{"formula": "Br2PtS", "sg": "P2_1/m", "case": "(100)-plane biaxial strain: +1%", "xc": "r²SCAN+rVV10", "average volume per atom [Å³/atom]": 25}
{"formula": "CrFe2Ni", "sg": "P4/mmm", "case": "at 2.5 GPa", "xc": "MACE-MPA-0 (machine-learned potential)", "average volume per atom [Å³/atom]": 11}
{"formula": "Cu2Se3Si", "sg": "Imm2", "case": "external pressure of 1 GPa", "xc": "PBEsol", "average volume per atom [Å³/atom]": 20}
{"formula": "AlGa2Zr", "sg": "I-4m2", "xc": "HSE06", "average volume per atom [Å³/atom]": 17}
{"formula": "BiSb3Tl4", "sg": "I4/mmm", "xc": "rVV10", "average volume per atom [Å³/atom]": 32}
{"formula": "LaMoN3", "sg": "Ama2", "xc": "PBEsol", "average volume per atom [Å³/atom]": 16}
{"formula": "stannite CuInS4Zn2", "sg": "I-42m", "case": "+1.6% [110] uniaxial strain", "xc": "HSE06", "average volume per atom [Å³/atom]": 21}
{"formula": "Ga3AlP2Sb2", "sg": "R3m", "case": "+1.2% uniaxial strain along [11-20]", "xc": "PBEsol", "average volume per atom [Å³/atom]": 24}
{"formula": "AsMgRb", "sg": "P4/nmm", "xc": "PBEsol+D3", "average volume per atom [Å³/atom]": 27}
{"formula": "ordered Ga0.5Al0.5N", "sg": "P4/mmm", "case": "external pressure of 6 GPa", "xc": "HSE06", "average volume per atom [Å³/atom]": 9}
{"formula": "Pb3S2Se", "sg": "P-3m1", "xc": "PET-MAD-S 1.6 (machine-learned potential)", "average volume per atom [Å³/atom]": 28}
{"formula": "Cu4Pd", "sg": "I4/m", "case": "+2.25% [001] uniaxial strain", "measured": "unstrained Cu4Pd (P42/m): volume = 12.44 Å³/atom (diffraction)", "xc": "HSE12s", "average volume per atom [Å³/atom]": 13}
{"formula": "Zn3SnSeTe3", "sg": "P4/mmm", "xc": "HSE06", "average volume per atom [Å³/atom]": 25}
{"formula": "GaH3", "sg": "Immm", "xc": "LDA", "average volume per atom [Å³/atom]": 9}
{"formula": "NiAuSn", "sg": "I4/mmm", "case": "-0.75% uniaxial strain along [100]", "xc": "r²SCAN+rVV10", "average volume per atom [Å³/atom]": 17}
{"formula": "Ge3BiGaTe6", "sg": "R3m", "xc": "LDA", "average volume per atom [Å³/atom]": 27}